Within r2SCAN meta-GGA, BaMg₂ZnGa (I4mm, No. 107) is found to have a mean density of states in a window of roughly ±0.2 eV centred on EF of 0.547 states/eV per atom, a ħω_p (directional average) of 4.339 eV, an ab-plane unscreened plasma frequency of 3.783 eV, a c-axis Drude plasma frequency of 5.277 eV, a product of resistivity and electron mean free path, averaged over directions of 17.53 10⁻¹⁶ Ω m² and an ab-plane ρ × λ of 19.40 10⁻¹⁶ Ω m². Within HSE06 hybrid DFT, MgZn₂P₂ (P3̄m1, No. 164) (remark: without LO-TO splitting) is found to have an ω_max(Γ) of 297 cm⁻¹. Within PET-OMAD-S (machine-learned potential), Hf₂TiTe₃H₆ (Cm, No. 8) is found to have a formation enthalpy of -0.54 eV per atom. Pd₇Co (Fm3̄m, No. 225) was studied in EAM (force field), where its bulk modulus equals 202 GPa. Within DFT (PBEsol), PdNi₂Ge₄ (R3̄m, No. 166) (+4.5% biaxial strain in the (0001) plane) is found to have a mean density of states in a window of roughly ±0.2 eV centred on EF of 0.374 states/eV per atom, an energy relative to the unstrained structure of 45.11 meV atom⁻¹ and an average in-plane stress (tensile positive) of 9.804 GPa. Within PET-MAD-S 1.6 (machine-learned potential), LuYTl₂Te₃S (Pm, No. 6) is found to have a lowest optical phonon frequency at Γ (imaginary shown as negative) of 25.50 cm⁻¹. Al₃BNP₃ (Cm, No. 8) (at 2 GPa) was studied in DFT (PBEsol) (remark: doubtful: the gap is so narrow that the bands may be crossed or inverted), where its theoretical bandgap energy equals 0.04 eV. Within HSE06 hybrid DFT, Na₂InGaH₄ (Amm2, No. 38) (+2.4% uniaxial strain along [001]) is found to have a theoretical bandgap energy of 1.33 eV. ordered Ta₀.₅Nb₂.₅N₅ (Cm, No. 8) was studied in HSE06 hybrid DFT, where its harmonic average of the effective mass of holes over crystal directions equals 0.553 m0, its maximum zone-centre phonon frequency ω_max of the modelled cell equals 871.1 cm⁻¹ and its ΔH_mix relative to Ta₃N₅ (Cmcm) and Nb₃N₅ (Cmcm) equals 1.525 meV atom⁻¹. Within DFT (PBEsol), anti-ThCr2Si2-type Gd₂BiO₂ (-0.5% uniaxial strain along [001]) is found to have a mean density of states in a window of roughly ±0.2 eV centred on EF of 0.139 states/eV per atom, a spin polarisation near the Fermi level of -10.12 %, a max. atomic spin moment ms of 6.830 μ_B, an energy relative to the unstrained structure of 0.148 meV atom⁻¹ and a σ_uniaxial (tensile > 0) of -0.470 GPa. Within GFN1-xTB (tight binding), B₅N₄As (Imm2, No. 44) is found to have a theoretical bandgap energy of 2.16 eV. Within HSE06 hybrid DFT, In₃AlAs₃Sb (Pmm2, No. 25) (remark: without LO-TO splitting) is found to have an ω_max(Γ) of 339 cm⁻¹. Within HSE06 hybrid DFT, AgCdBi (C2/m, No. 12) (on the lattice of AgZnBi) (remark: without LO-TO splitting) is found to have an ω_max(Γ) of 176 cm⁻¹. ordered Ba₀.₇₅Sr₀.₂₅O (Cmmm, No. 65) was studied in HISS, where its theoretical bandgap energy equals 3.95 eV. Li₄RaSb₂ (R3̄m, No. 166) was studied in HSE06 hybrid DFT, where its formation enthalpy equals -0.86 eV per atom. GeO₂ (Ima2, No. 46) (-1% uniaxial strain along [100]) was studied in DFT-LDA, where its theoretical min. direct gap equals 3.803 eV. Experiment gives unstrained GeO2 (rutile, P42/mnm) a band gap of 4.68 eV (10 K, optical absorption).